{"compound": "rutile-type CaBr2", "system": "non-spin-polarized", "expt.": "CaBr2 (Pnnm): formation enthalpy -675 kJ/mol (298 K)", "method": "GGA-PBE", "E_f [eV/atom]": -2.05}
{"compound": "tetragonal CuInTe2", "space_group": "I-42d", "expt.": "volume 29.33 Å³/atom (diffraction)", "method": "GGA-PBE", "average volume per atom [Å³/atom]": 31.3}
{"compound": "tetragonal HoSeF", "space_group": "P4/nmm", "method": "r2SCAN meta-GGA", "remark": "4f moments left out", "net magnetization [μB per atom]": 0.00}
{"compound": "trigonal LiMo3Se3", "space_group": "P-3", "method": "r2SCAN meta-GGA", "average volume per atom [Å³/atom]": 21.2}
{"compound": "trigonal NaNiIO6", "space_group": "P312", "method": "HSE06 hybrid DFT", "computed Eg [eV]": 3.19}
{"compound": "monoclinic (NH4)2V2HCl5", "space_group": "Pm", "method": "r²SCAN+rVV10", "E_f [eV/atom]": -0.91}
{"compound": "rhombohedral ScTiAs2", "space_group": "R-3m", "method": "r2SCAN meta-GGA", "E_f [eV/atom]": -1.27}
{"compound": "hexagonal MgMnVTe3", "space_group": "P-6m2", "method": "r²SCAN+rVV10", "computed minimum direct band gap [eV]": 1.09}
{"compound": "CaMgCdAs2", "space_group": "P3m1", "method": "an optimally tuned hybrid with spin-orbit coupling", "computed Eg [eV]": 1.51}
{"compound": "Ba2Ni9B6", "space_group": "R-3m", "method": "GGA-PBE", "density ρ [g/cc]": 6.80, "E_compound − E_competing phases [meV per atom]": 108, "E_coh per atom [eV/atom]": 5.15, "electronic density of states at the Fermi level N(EF) [per eV per atom]": 0.43}
{"compound": "hexagonal InAlO3", "space_group": "P63/mmc", "method": "HSE06 hybrid DFT", "computed minimum direct band gap [eV]": 4.39}
{"compound": "rhombohedral Li3TlO2", "space_group": "R-3m", "method": "time-dependent LDA", "energy of the dominant peak in the electron energy-loss spectrum from time-dependent DFT [eV]": 17.7}
{"compound": "Mg3Fe2H14", "space_group": "P-4m2", "method": "r2SCAN meta-GGA", "computed Eg [eV]": 2.34}
{"compound": "C15 ZrFe2", "space_group": "Fd-3m", "expt.": "saturation moment per atom 1.07 μB (C15)", "method": "r2SCAN meta-GGA", "net magnetization [μB per atom]": 1.19}
{"compound": "Gd4PdAs4", "space_group": "R3m", "method": "r2SCAN meta-GGA", "average volume per atom [Å³/atom]": 24.5}
{"compound": "orthorhombic Ti2CuAlB5", "space_group": "Cmcm", "system": "non-spin-polarized", "method": "r2SCAN meta-GGA", "density ρ [g/cc]": 4.86, "E_coh per atom [eV/atom]": 6.07, "electronic density of states at the Fermi level N(EF) [per eV per atom]": 0.128}
{"compound": "orthorhombic Bi2O2S", "space_group": "Pnnm", "method": "GGA-PBE", "average volume per atom [Å³/atom]": 18.7}
{"compound": "hexagonal SrRu6AlAs3", "space_group": "P-6m2", "method": "GGA-PBE", "modulus of elasticity in shear [GPa]": 72, "Young's modulus [GPa]": 190}
{"compound": "tetragonal RbBF4", "space_group": "I41/amd", "method": "r²SCAN0", "net magnetization [μB per atom]": 0.00}
{"compound": "monoclinic LiMg2Mn3O8", "space_group": "Cm", "method": "r²SCAN+U", "remark": "the magnetic order is undecided", "net magnetization [μB per atom]": 0.71}
{"compound": "Sr2Al2O5", "space_group": "Ima2", "method": "r2SCAN meta-GGA", "E_f [eV/atom]": -3.21}
{"compound": "rhombohedral BiAlO3", "space_group": "R3c", "method": "a switching path (energies and Berry phases in r²SCAN)", "intrinsic coercive field [MV/cm]": 6.9}
{"compound": "tetragonal FeCuP", "space_group": "P4/nmm", "method": "r2SCAN meta-GGA", "density ρ [g/cc]": 6.92, "E_coh per atom [eV/atom]": 4.17, "electronic density of states at the Fermi level N(EF) [per eV per atom]": 0.196}
{"compound": "rhombohedral As4O3S3", "space_group": "R-3", "method": "r²SCAN+D4", "E_f [eV/atom]": -0.65}